Calculated properties

- SrMn2As2 in P-3m1, on the lattice of SrMn2P2: HISS (remark: doubtful: it relaxed to a cell whose proportions differ from the given one's by over 8%) maximum site-projected spin moment 4.596 μB; vs lab value: unstrained SrMn2As2 (trigonal CaAl2Si2-type, P-3m1): ordered moment = 3.6 μB (for Mn, neutron diffraction)
- NiSiO3 in R-3, #148, ε_[0001] = -2.25%, uniaxial: WC maximum site-projected spin moment 1.589 μB
- HgCrF6 in R-3, #148: r2SCAN maximum site-projected spin moment 1.722 μB
- TiV2MoO6 in R3, #146, (11-20) biaxial strain, ε = -1.2%: r2SCAN (remark: doubtful: the cells may be in different spin or electronic states, so their differences needn't come from the stated change) maximum site-projected spin moment 1.850 μB, E(ε) − E(0) 3.170 meV/atom
- Mg2V2IBr7 in Cm, #8: r2SCAN (remark: not the ground state) maximum site-projected spin moment 2.699 μB
- Rb2VCl3F in Immm, #71, uniaxially strained by +2.4% along [001], zero transverse strain: HSE06 (remark: not the ground state) maximum site-projected spin moment 2.439 μB, E(ε) − E(0) 1.750 meV/atom, uniaxial stress (tension positive) 0.831 GPa
- InFeF6 in P-1, #2: r2SCAN maximum site-projected spin moment 4.190 μB
- RuOF in P3m1, #156: r2SCAN maximum site-projected spin moment 0.597 μB